Crystal & Symmetry & System & expt. & Method & Result \\
\hline
K2Au2ZrTe4 & C222 & - & - & LAK & calculated smallest direct gap 1.108 eV \\
cyclohexasulfur (S) & - & - & - & GW (G0W0 from r2SCAN) & calculated smallest direct gap 4.244 eV \\
ZnAg₂SiSe₂Te₂ & C2 & - & - & HSEsol & calculated smallest direct gap 1.126 eV \\
GaIn₂Se₂S & P3m1 & under an applied pressure of 0.5 GPa & - & HLE17 & calculated smallest direct gap 1.068 eV \\
beta-TaLi₃O₄ & C2/c & uniaxial [001] strain of +1% & unstrained TaLi3O4 (C2/c): smallest direct gap = 4.85 eV (diffuse reflectance) & DFT (r2SCAN) & calculated smallest direct gap 5.133 eV \\
C₆N₄ & Pm3̄m & - & - & DD-PBE0 & calculated smallest direct gap 5.089 eV \\
C₁₈H₁₂N₄ & P1̄ & - & - & HSE06+D3(BJ) & calculated smallest direct gap 2.183 eV \\
Ga₃In₃AsN₅ & Pm & - & - & hybrid DFT (HSE06) & calculated smallest direct gap 1.153 eV; hole mass (harmonic mean over directions) 0.316 m_e \\
C3H5Br5NNb & Pna21 & on the lattice of C3H5Cl5NNb & - & HISS & calculated smallest direct gap 2.996 eV \\
Sb₂STe₂ & P2/m & uniaxial [010] strain of +2% & - & HSE06+D3 & calculated smallest direct gap 0.554 eV; median energy of the optical transitions 2.288 eV; energy relative to the unstrained cell 2.335 meV/atom; uniaxial stress, positive in tension 1.247 GPa \\
C₉H₇P₃ & P1̄ & - & - & r2SCAN+D3(BJ) & calculated smallest direct gap 1.334 eV \\
Rb2TiClBr5 & I4mm & - & - & DFT (PBEsol) & calculated smallest direct gap 1.413 eV \\